First-principles data

| crystal | space group | case | method | result | experiment |
|---|---|---|---|---|---|
| tetragonal CsN5 | I4cm | - | r²SCAN | total magnetic moment per atom 0.0 μ_B/atom | - |
| monoclinic SnCdFr2Po4 | C2 | - | r²SCAN+rVV10, harmonic | minimum optical phonon frequency at q = 0 (r2SCAN, imaginary given as negative) 17 cm^-1; r2SCAN maximum zone-center phonon frequency without the nonanalytic correction 167 cm^-1; min. cell-doubling phonon freq. (r2SCAN, imaginary as negative) 7 cm^-1; largest-magnitude imaginary frequency in the r2SCAN phonon spectrum (shown as negative, 0 if none) 0 cm^-1; highest phonon frequency calculated with r2SCAN 170 cm^-1; first moment of the normalized r2SCAN phonon density of states 67 cm^-1 | - |
| orthorhombic CuSrO2 | - | - | r²SCAN+rVV10 | theoretical VBM–CBM gap 1.1 eV | optical gap = 1.42 eV (roughly, for light polarised along the Cu–O chains, at 300 K, by optical absorption and photoreflectance, on a single crystal) |
| rhombohedral CuNb7Ti2 | R-3m | - | r²SCAN | formation enthalpy 0.0 eV per atom | - |
| cubic KCs2Sb | F-43m | - | r²SCAN+rVV10 | total magnetic moment per atom 0.0 μ_B/atom | - |
| monoclinic Al3In2SbAs4 | C2 | - | HSE06 | theoretical direct gap Eg^dir 1.67 eV | - |
| tetragonal ZnLu2SrO5 | I4/mcm | - | r²SCAN | cell volume per atom 13 Å3/atom | - |
| Na2W2O7 | C2 | - | r²SCAN+U | density 5.81 g/cm³; signed distance to the hull of all other phases (positive above) 35 meV/atom | - |
| NaMnCrCl6 | P-31c | - | PBE | cell volume per atom 22 Å3/atom | - |
| orthorhombic Ni4CoLa | Cmmm | double counting: fixed, kelvin: 600 | PBEsol+DMFT at 600 K with a fixed double counting | DMFT magnetic-ion character of the band-edge states (lesser of the two edge values, 0 if there is no gap or a broad band defines it) 0.0 % | - |
| tetragonal MnMgLi2N2 | P4/nmm | - | r²SCAN | theoretical direct gap Eg^dir 1.25 eV | - |
| BaBe2N2 | I4/mcm | - | r²SCAN | cell volume per atom 13 Å3/atom | - |
| MgCoFe4O8 | F-43m | element: Fe | PBEsol+U+V | average linear-response Hubbard U 5.65 eV; linear-response inter-site V averaged over the ligands 0.86 eV; PBEsol+U+V d-orbital weight at the VBM 17 % | - |
| δ-PbCsI3 | Pnma | - | r²SCAN+rVV10 | density 5.39 g/cm³; signed distance to the hull of all other phases (positive above) -22 meV/atom; cohesive energy (E_coh) 2.84 eV per atom | - |
| rhombohedral CsAsF6 | R-3 | temperature: 300 | PET-MAD, anharmonic (SCPH), on a structure that the potential relaxed and DFT didn't | lowest static phonon frequency in the supercell at room temperature (SCPH, machine-learned potential) 17 cm^-1; lowest static phonon frequency among unit-cell-doubling modes at room temperature from SCPH using a machine-learning interatomic potential 24 cm^-1; degree of anharmonicity σ at room temperature from SCPH with a machine-learning potential 0.28; vibrational contribution to the free energy at room temperature by SCPH with a machine-learned force field (MLFF) 9.1 meV/atom; temperature above which the structure is dynamically stable by SCPH with a machine-learning interatomic potential 0.0 K | - |
| hexagonal MoI3 | P63/mcm | - | r²SCAN+U | largest atomic magnetic moment 2.50 μ_B; magnetisation μ0M 0.00 T; energetic preference for ferromagnetism over the lowest-lying alternative ordering -75.2 meV per magnetic atom | - |